DFT results

Calculations on berthierite (FeSb2S4) with GGA-PBEsol yield a magnetization M of 0.0 μB/atom.
Calculations on cubic VO with HSEsol yield a calculated band gap Eg of 3.1 eV.
With PET-OMat (a learned potential that was trained on PBE), at its own relaxed structure and not DFT's, we obtain for monoclinic ZrCl4 (space group P2/c) a formation enthalpy of -1.8 eV atom⁻¹. When it is measured, the formation enthalpy is -982 kJ/mol (298 K).
With revPBE, we obtain for cubic Pt2Tm (space group Fd-3m) a formation enthalpy of -1.1 eV atom⁻¹.
Calculations on Ni2VGa (space group Fm-3m) with optB86b-vdW yield a formation enthalpy of -0.3 eV atom⁻¹.
With revPBE+D3, we obtain for tetragonal CuBiOSe (space group P4/nmm) a longitudinal sound speed cl of 3.95 km s⁻¹, a transverse acoustic velocity of 2.07 km s⁻¹ and a Debye temperature (ΘD) of 268 K. Measurements on CuBiOSe (P4/nmm) find a longitudinal speed of sound of 3.29 km/s (polycrystal, 295 K, ultrasonic pulse-echo), a transverse speed of sound of 1900 m/s and a Debye temperature of 243 K (from elastic constants).
Calculations on triclinic SnAu2K2S4 (space group P-1) with r²SCAN yield a calculated band gap Eg of 2.1 eV. In the lab, SnAu2K2S4 (P-1) shows a band gap of 2.75 eV (triclinic).
With DFT-LDA, we obtain for BaV6O11 (space group P63/mmc) a unit cell dimension a of 5.637 Å and a length of lattice vector c of 13.065 Å.
Calculations on ThSi2-type USi2 with rVV10 (remark: in its own antiferromagnetic order) yield a magnetization M of 0.0 μB/atom.
With r2SCAN0, we obtain for Ag7AsS6 (space group P213) a formation enthalpy of -0.2 eV atom⁻¹. When it is measured, the formation enthalpy is -201 kJ/mol (by electromotive force measurements).
With DD-r2SCANH with spin-orbit coupling, we obtain for BaLa2In2S7 (space group Pbam) (on the r2SCAN structure) a calculated Eg (direct) of 2.63 eV.
With HSEsol, we obtain for Heusler AlHfNi2 a magnetization M of 0.1 μB/atom.
Calculations on rock-salt RbBr with r2SCANh (remark: without LO-TO splitting) yield a maximum zone-center phonon frequency (no LO-TO splitting) of 88 cm-1. When RbBr (Fm-3m) is measured, the highest zone-centre phonon is 88 cm⁻¹ (film, far-infrared transmission).
With r2SCAN+rVV10, we obtain for cubic Yb (space group Fm-3m) a cell volume per atom of 34 Å3/atom. When Yb (P63/mmc) is measured, the volume is 41.63 Å³/atom (diffraction).
Calculations on cubic Y2O3 (space group Ia-3) (on the r2SCAN structure) with PBE0 yield a calculated Eg (direct) of 6.40 eV. Experimentally, it has a band gap of 5.6 eV (approximate value).
With r²SCAN, we obtain for alpha-Sn2Pd a formation enthalpy of -0.3 eV atom⁻¹. In the lab, Sn2Pd (I41/acd) shows a formation enthalpy of -150 kJ/mol (at 300 K, by direct drop calorimetry).